Computed values

[PBE+D3(BJ)] CrMoO5S (Pm), free-standing 2D crystal, layer count 1 (remark: doubtful): mean distance to the nearest neighbour = 1.720 Å, height between the outermost atoms = 4.304 Å, lattice constant a = 4.250 Å, lattice constant b = 6.206 Å
[revTPSS] InSb-I, (110) surface plane, d_slab = 11.6 Å: theoretical smallest direct gap = 0.707 eV [lab value: bulk InSb (F-43m): band gap 0.16 eV]
[PBEsol] D022 GaMn3 (I4/mmm), neutral Ga vacancy, 32-atom simulation cell: mean outward shift of the defect site's first shell of neighbours = -0.071 Å, largest shift of a host atom = 0.084 Å
[PBE] SnSi4C5 (I-4m2): theoretical widest gap near the Fermi level = 1.138 eV, theoretical gap between filled and empty levels = 1.138 eV
[PBE] SiSSe, As substituting for Se in a sheet, 1 in 12 (remark: doubtful): substitution energy = 1.8 eV
[r2SCAN] ordered Ge1.5Si1.5N4 (Imm2), neutral N vacancy (site 4 of 4), 28-atom simulation cell: theoretical widest gap near the Fermi level = 1.020 eV, theoretical gap between filled and empty levels = 0.000 eV
[PBE] N3VZr2 (P-3m1) (remark: doubtful): density of states within about 0.2 eV of the Fermi level = 0.496 states/eV per atom
[PET-OMat-S (machine-learned potential)] B2CoNi (P21/m), (100) surface plane, d_slab = 7.4 Å: surface energy = 2.4 J/m²
[LDA] LiMg2Sn (Cm), (010) surface, 5.0 Å film: work function = 3.6 eV
[PET-OMAD-S (machine-learned potential)] Al2Pd (Fm-3m), (111) surface plane, d_slab = 6.9 Å: surface energy = 1.1 J/m²
[PBEsol] ordered Sn0.5Si0.5O2 (C2221), N incorporated on the O sublattice (site 1 of 2), on 1 of 16 sublattice sites: net spin moment of the cell = 1 μB, largest spin moment on one atom = 0.564 μB
[LDA] CdMg3Se6Zn2 (P3m1): hole mass (harmonic mean over directions) = 0.418 m_e, shear modulus (Hill average) = 18.00 GPa, Young's modulus (Hill average) = 48.87 GPa, elastic constant C11 = 82.19 GPa, elastic constant C12 = 46.05 GPa, elastic constant C13 = 40.07 GPa
[r2SCAN] ordered W0.5Mo0.5Si2 (Cmmm), neutral Si vacancy (next to 2 Mo, 5 Si and 3 W), 36-atom cell, μi = μi(pure element): formation energy = 2.9 eV
[PBE+D3(BJ)] ordered Cd0.5Zn0.5O (R3m), (11-20) surface plane, d_slab = 3.4 Å: electron affinity = 4.0 eV
[PBE] fcc Cu, (111) surface plane, d_slab = 10.3 Å: density of states within about 0.2 eV of the Fermi level = 0.316 states/eV per atom
[PBE] AuNa2Sb (Cmcm): volume = 26 Å³ per atom [lab value: volume 25.62 Å³/atom (diffraction)]